RbAg2NbS4 (P-1) was studied in r2SCAN+rVV10, where its mean atomic volume equals 25.4 Å³ per atom.
Within r2SCAN, Cs3TaSnSb4 (P21) is found to have a mean atomic volume of 45.8 Å³ per atom.
CrV2O4 (I4_1/amd) was studied in r2SCAN, where its mean atomic volume equals 10.4 Å³ per atom.
Na3BS3 (sodium orthothioborate) (P-62c) was studied in PBE, where its mean atomic volume equals 22.4 Å³ per atom. In the lab, Na3BS3 (C2/c) shows a volume of 20.90 Å³/atom (diffraction).
Au2NbSe2 (Imm2) was studied in r2SCAN, where its mean atomic volume equals 20.8 Å³ per atom.
Within r2SCAN, AcCdInO4 (P2_1/c) is found to have a mean atomic volume of 14.7 Å³ per atom.
TmCo2ScO6 (Pmc2_1) was studied in PBE, where its mean atomic volume equals 9.8 Å³ per atom.
Within r2SCAN, MgSeO4 (magnesium selenate) (Pnma) is found to have a mean atomic volume of 12.4 Å³ per atom.
Within r2SCAN+U, Y5Fe2O12 (C2/m) is found to have a mean atomic volume of 12.7 Å³ per atom.
Within r2SCAN+rVV10, CsSc(SH)4 (I-4) is found to have a mean atomic volume of 20.7 Å³ per atom.
Within r2SCAN, BiUTaO6 (Pc) is found to have a mean atomic volume of 13.6 Å³ per atom.
Within r2SCAN+rVV10, MnCrF4 (I4/mcm) is found to have a mean atomic volume of 11.6 Å³ per atom.
CaPdCl4 (P-42_1m) was studied in r2SCAN+rVV10, where its mean atomic volume equals 25.5 Å³ per atom.
Within rev-vdW-DF2, LiTlO (P4/nmm) is found to have a mean atomic volume of 15.1 Å³ per atom.
CrAsO4 (Cmcm) was studied in r2SCAN+U, where its mean atomic volume equals 11.1 Å³ per atom.
Cs2MnS2 (Ibam) was studied in PBE, where its mean atomic volume equals 33.3 Å³ per atom. Experimentally, it has a volume of 33.54 Å³/atom (diffraction).
Within r2SCAN, CdVO3 (Pnma) is found to have a mean atomic volume of 13.4 Å³ per atom. In the lab, it shows a volume of 13.39 Å³/atom (diffraction).
Tl2CuScBr6 (Fm-3m) was studied in r2SCAN+rVV10, where its mean atomic volume equals 28.5 Å³ per atom.
Within r2SCAN, 1T-vanadium(IV) sulfide is found to have a mean atomic volume of 18.5 Å³ per atom.
Within r2SCAN, FePO4 (ferric orthophosphate) (P6_422) is found to have a mean atomic volume of 16.0 Å³ per atom. In the lab, FePO4 (P3121) shows a volume of 13.73 Å³/atom (diffraction).
Within r2SCAN, B2 AuCd (Pm-3m) is found to have a mean atomic volume of 18.8 Å³ per atom. Measurements on it find a volume of 18.30 Å³/atom (diffraction).
Within r2SCAN+rVV10, TlAc2CuSe4 (Cmcm) is found to have a mean atomic volume of 30.5 Å³ per atom.
CsFeSnF6 (F-43m) was studied in r2SCAN+U, where its mean atomic volume equals 18.4 Å³ per atom.
Within r2SCANh, Sr2(SeO3)(SeO4) (P21/m) is found to have a mean atomic volume of 14.8 Å³ per atom.
Sr2CaBr6 (Pnnm) was studied in r2SCAN, where its mean atomic volume equals 36.4 Å³ per atom.
Within PBE, LaRh2Ga3 (Cmmm) is found to have a mean atomic volume of 18.3 Å³ per atom.
U2Ta6N7 (Fm-3m) was studied in r2SCAN, where its mean atomic volume equals 12.1 Å³ per atom.
Within r2SCAN, Be2ScF7 (C2) is found to have a mean atomic volume of 12.4 Å³ per atom.
Within r2SCAN, MgAlZrN3 (R3m) is found to have a mean atomic volume of 11.3 Å³ per atom.
Ca2TiF6 (P-3m1) was studied in r2SCAN, where its mean atomic volume equals 12.7 Å³ per atom.
Within r2SCAN, CuNiPtS3 (P-4m2) is found to have a mean atomic volume of 17.2 Å³ per atom.
Within PBE, LiBF4 (lithium borofluoride) (Cmcm) is found to have a mean atomic volume of 11.1 Å³ per atom. As measured, LiBF4 (P3121) has a volume of 12.67 Å³/atom (200 K, diffraction).